Compound; Symmetry; Case; experiment; Method; Remark; Result
orthorhombic neodymium orthoferrite; -; (100) surface, on: anion; -; DFT-r2SCAN; -; energy of adsorption E_ad of H bound to an anion -0.45 eV
Cu7Au; Fm-3m; (111) surface; -; DFT-r2SCAN; -; surface energy 1.41 J m-2
B1 zirconium nitride; -; (100) surface; -; RPBE; on (100), O next to Zr, H to N and Zr; "activation barrier E_a for H2O(ads) dissociation calculated with the RPBE functional 0.27 eV; DFT-RPBE transition state energy for dissociative chemisorption of H2O -0.05 eV"
LaRu4Sb12; Im-3; -; -; DFT-PBEsol; -; "shear modulus 54 GPa; elastic modulus 139 GPa"
cubic zinc hexafluorogermanate (ZnGeF6); No. 225; -; -; DFT-r2SCAN; -; E_f -2.62 eV/atom
trigonal SrZn2Sb2; No. 164; -; volume = 27.06 Å³/atom (diffraction); DFT-r2SCAN; -; volume per atom 27.2 A^3/atom
HfPt8; I4/mmm; (411) surface; -; DFT-r2SCAN; -; vacuum work function 5.20 eV
orthorhombic ordered InAs0.25P0.75; No. 38; -; -; r²SCAN+rVV10; -; volume per atom 26.1 A^3/atom